Co₂TaAl (P4/mmm) was studied in r2SCAN, where its cell volume per atom equals 13.1 Å3/atom. Within r2SCAN, tetragonal Nb₃Si is found to have a modulus of rigidity of 78 GPa and a Young's modulus of elasticity of 205 GPa. AgMg₂AlSe₄ (I4̄2m) was studied in py-sc-fermi, on r2SCAN+rVV10's energies with HSE06's band edges (remark: or less), where its common logarithm of the number of mobile holes per cubic centimetre at 700 K equals 10.4. Zr₃₆Au₁₇C₁₈P (P6̄m2) was studied in PBEsol, where its ΔE_f equals -0.73 eV atom⁻¹. Within r2SCAN, InVO4 (P-1) is found to have a cell volume per atom of 11.3 Å3/atom. When InVO4 (Cmcm) is measured, the volume is 13.53 Å³/atom (diffraction). Zn₃AsTe₂ (P3̄m1) was studied in r2SCAN+rVV10, where its magnetic moment per atom equals 0.00 μB/atom. Within LDA, TiV2ZnC2 (P63/mmc) (compare: mixture) is found to have a calculated LDA band gap of 0.00 eV. Na₂Ca(O₂)₂ (Fddd) was studied in HSE06, where its calculated energy gap equals 4.02 eV.